With PBE+D4, we obtain for Al2Ga2AsP3 (Fmm2) (+2% uniaxial strain along [010]) a reciprocal of the direction-averaged inverse hole effective mass of 0.254 m0, an E_strain of 3.088 meV per atom and a uniaxial stress (tension positive) of 2.418 GPa.
Measurements on W2MnB2 (P4/mbm) find a volume of 10.58 Å³/atom (diffraction). With MACE-MPA-0 (machine-learned potential), we obtain for the tungsten manganese boride W2MnB2 (P4/mbm) a V/N of 10.5 Å3/atom.
With HSE06@PBE, we obtain for a two-dimensional structure of Mo2SeS3 a computed band gap of 2.24 eV.
Calculations on the lanthanum aluminum ruthenium oxide La2AlRuO6 (R-3) with rSCAN yield a spin polarization near the Fermi level of -99.81 % and a largest atomic spin magnetic moment of 0.743 μB.
With LDA, we obtain for VMo2WSO7 (Cm) a V/N of 11.7 Å3/atom.
With PBE+D3(BJ), we obtain for ZrWS2Te2 (Pm) (+0.8% uniaxial strain along [010]) a V/N of 23.5 Å3/atom.
Calculations on Zn4S2SeTe (Pmm2) (-2% biaxial strain in the (010) plane) with PBEsol (remark: doubtful) yield a reciprocal of the direction-averaged inverse hole effective mass of 0.276 m0.
Calculations on intermetallic WNiAl2 (Fm-3m) with PBE yield a computed band gap of 0.00 eV.
Calculations on the magnesium zinc oxide MgZnO2 (P3m1) (+2% biaxial strain in the (10-10) plane) with WC (remark: doubtful) yield a reciprocal of the direction-averaged inverse hole effective mass of 0.704 m0.
Calculations on the copper mercury chloride Cu2HgCl4 (I-42m) with r²SCAN (remark: doubtful) yield a cell length c of 12.03 Å.
Calculations on the magnesium cadmium zinc oxide MgCdZnO3 (Imm2) (+3% uniaxial strain along [100]) with PBE yield a cell length a of 3.474 Å, a b lattice parameter of 3.407 Å, a cell length c of 14.01 Å, a density of 5.011 g/cm³, a mean NN distance of 2.045 Å and a shortest bond length from O to its first coordination sphere of 1.999 Å.
With PBEsol, we obtain for TaCrMo2N4 (P-6m2) (-2.25% uniaxial strain along [11-20]) a cell length a of 2.818 Å, a cell length c of 11.15 Å, a density of 10.56 g/cm³, a mean NN distance of 2.111 Å, a shortest bond length from Ta to its first coordination sphere of 2.158 Å and a first-shell Ta bond distance (max.) of 2.174 Å.